Computed values

In3GaAl4O12 (space group R3), under 5 GPa pressure by PBE -> calculated lowest direct band-gap energy E_dir 2.934 eV
ordered Hf0.25Zr0.75O2 (space group P-4m2), ε_[001] = +1.2%, uniaxial by HSE06@PBE -> calculated lowest direct band-gap energy E_dir 6.178 eV
Sc5GaN6 (space group C2/m) by r2SCAN+rVV10 -> calculated lowest direct band-gap energy E_dir 0.852 eV
ordered Sn0.0625Si0.4375Ge0.5 (space group Pm) by HSE06@PBE (remark: doubtful: the step to a band edge, which was taken from another method's bands, may not hold here) -> calculated lowest direct band-gap energy E_dir 0.849 eV
α-CsCl (space group Pm-3m) by GW (G0W0 from PBE) -> calculated lowest direct band-gap energy E_dir 7.485 eV [expt.: band gap 8.3 eV]
W3MoS8 (space group P-6m2), +4.5% biaxial strain in the (0001) plane, other dimensions held by LDA -> calculated lowest direct band-gap energy E_dir 1.092 eV [expt.: Mo0.25W0.75S2 (alloy, P63/mmc): optical gap 1.9 eV (1 layer, reflectance contrast at room temperature)]
Al3P2Sb (space group P3m1) by GW (G0W0 from LDA) -> calculated lowest direct band-gap energy E_dir 1.117 eV
Ba2ZrTiO6 (space group Pmm2), -3% (001) biaxial strain, out-of-plane dimension fixed by PBEsol -> calculated lowest direct band-gap energy E_dir 2.801 eV
GeSc2Te4 (space group I-4m2) by r²SCAN -> calculated lowest direct band-gap energy E_dir 0.422 eV
PbSiCl6 (space group C2), ε_[100] = +1.2%, uniaxial by PBE+D3(BJ) -> calculated lowest direct band-gap energy E_dir 3.607 eV
Cd4TeSeS2 (space group Cm) by HSE06 -> calculated lowest direct band-gap energy E_dir 1.327 eV
BiInO3 (space group R32) by BLYP -> calculated lowest direct band-gap energy E_dir 1.820 eV
Cs2SnI6 (space group Fm-3m) by HSEsol -> calculated lowest direct band-gap energy E_dir 0.653 eV
InAl2GaP3Sb (space group P1), on the lattice of InAl2GaAs3Sb by SCAN -> calculated lowest direct band-gap energy E_dir 0.645 eV
S (space group P3121), +0.75% biaxial strain in the (0001) plane by revPBE+D3 -> calculated lowest direct band-gap energy E_dir 2.078 eV
BiScSeTe2, sheet, +1.2% uniaxial strain along the shortest lattice vector by PBE -> calculated lowest direct band-gap energy E_dir 0.798 eV
WMoSeSTe2 (space group P3m1), biaxial ε_∥ = +1.5%, (0001) plane by PBE (remark: doubtful: the gap is so narrow that the bands may be crossed or inverted) -> calculated lowest direct band-gap energy E_dir 0.605 eV
NaBa2LaTi4O12 (space group P-42m), on the lattice of NaPb2LaTi4O12 by PBE0 -> calculated lowest direct band-gap energy E_dir 4.020 eV
4H-SiC (space group P63mc), +2% biaxial strain in the (11-20) plane by PBE -> calculated lowest direct band-gap energy E_dir 3.144 eV [expt.: unstrained SiC (3C, F-43m): smallest direct gap 6.0 eV (298 K)]
BiTeCl (space group P63mc), biaxial ε_∥ = +3%, (0001) plane by HSE06@PBE -> calculated lowest direct band-gap energy E_dir 1.451 eV [expt.: unstrained BiTeCl (polar hexagonal layered, P63mc): band gap 0.7 eV (optical spectroscopy)]
W2MoO9 (space group Cmmm), biaxial ε_∥ = -2.25%, (001) plane by HSE06@PBE -> calculated lowest direct band-gap energy E_dir 2.736 eV
GeZrO3 (space group Amm2) by HSE06@PBE -> calculated lowest direct band-gap energy E_dir 4.197 eV
AlSb, -3% uniaxial deformation along [111], cell otherwise fixed by GLLB-SC -> calculated lowest direct band-gap energy E_dir 2.338 eV [expt.: unstrained AlSb (zincblende, F-43m): smallest direct gap 2.2 eV (300 K)]
In2AlAs3 (space group P3m1), -3.6% uniaxial deformation along [11-20], cell otherwise fixed by B3LYP -> calculated lowest direct band-gap energy E_dir 1.298 eV